| Crystal | Space group | Case | Method | Remark | Result | experimental value |
|---|---|---|---|---|---|---|
| PtSi4C4Sn | P3m1, trigonal | +1% biaxial strain in the (11-20) plane | r2SCAN meta-GGA | without LO-TO splitting | ω_max(Γ) 893 cm^-1 | - |
| PNO | P32 | - | r2SCAN+D3(BJ) | - | ε∞ (isotropic average) 3.268; n_avg (long-wavelength limit, mean over directions) 1.808; birefringence Δn (ne − no) 0.030 | - |
| disodium sulfate | I-42m, tetragonal | - | HSE06 hybrid DFT | - | theoretical minimum direct energy gap 6.870 eV | - |
| RbPtO6I | P312, trigonal | - | DFT-LDA | - | E_f -1.12 eV atom⁻¹ | - |
| CaInAlCl5F | P1, triclinic | - | r2SCAN meta-GGA | - | hole effective mass (harmonic mean over directions) 1.076 mₑ; maximum phonon frequency at Γ (simulation cell) 577.5 cm^-1; CaInAlF6–CaInAlCl6 mixing energy (P312 endmembers as reference) -13.79 meV atom⁻¹ | - |
| iron tetranitride | P-1, triclinic | - | r2SCAN meta-GGA | - | magnetization M 0.00 μB per atom | - |
| Bi2O2S | Pnnm | +1% uniaxial strain along [001], other dimensions held | r2SCAN meta-GGA | - | lowest optical phonon frequency at Γ (imaginary shown as negative) 13.45 cm^-1 | - |
| Rb2PbCd2Te4 | C2/m, monoclinic | - | r2SCAN+rVV10 | - | E_f -0.81 eV atom⁻¹ | - |
| Ta2WN3 | P-62c | - | OFR2 | - | theoretical energy band gap 0.00 eV | - |
| ZrFeRhGa | F-43m, cubic | at 3 GPa | DFT-LDA | - | mean density of states in a window of roughly ±0.2 eV centred on EF 0.169 states/eV per atom; average band velocity magnitude at EF 2.921 10⁵ m/s | - |
| CoPtCu10 | C2/m | - | DFT-LDA | - | magnetization M 0.09 μB per atom | - |
| Sr2Sb2O2S3 | C2/m, monoclinic | -1.2% biaxial strain in the (001) plane | HSE06 hybrid DFT | - | theoretical energy band gap 1.69 eV | unstrained Sr2Sb2O2S3 (P21/c): band gap 2.44 eV (powder, diffuse reflectance) |
| L10 VIr | P4/mmm | -0.5% biaxial strain in the (100) plane | r2SCAN meta-GGA | - | c-axis length 3.622 Å; crystallographic density Dx 14.90 g/cm³; mean distance to the closest neighbouring atom 2.650 Å; min. Ir–1NN distance 2.650 Å; distance from iridium to the furthest atom in its first coordination sphere 2.747 Å; strain perpendicular to the (100) plane 0.335 % | unstrained VIr (tetragonally distorted CsCl type, P4/mmm): a = 2.74, c = 3.68 Å |
| Sr2HfS4 | Pbam, orthorhombic | - | DFT (PBEsol) | - | lowest optical phonon frequency at Γ (imaginary shown as negative) 21.98 cm^-1; ε∞ (isotropic average) 6.267; average κL at 300 K 2.449 W/(m K); isotropic average of the lattice thermal conductivity tensor at 300 K in the absence of isotopic disorder 2.456 W/(m K); n_avg (long-wavelength limit, mean over directions) 2.503 | - |
| RuPtP | F-43m, cubic | - | DFT (PBEsol) | without LO-TO splitting | ω_max(Γ) 326 cm^-1 | - |
| YBr2Cl | P1 | on the lattice of ScBr2Cl | r2SCAN+D3(BJ) | - | mean distance to the closest neighbouring atom 2.681 Å; mean distance between the yttrium site and the 6 closest atoms 2.708 Å | - |